Simulation summary

HfSiO4 [Cmmm]
functional: LDA
cell volume per atom: 9.8 Å3/atom
observed: HfSiO4 (I41/amd): volume = 10.73 Å³/atom (diffraction)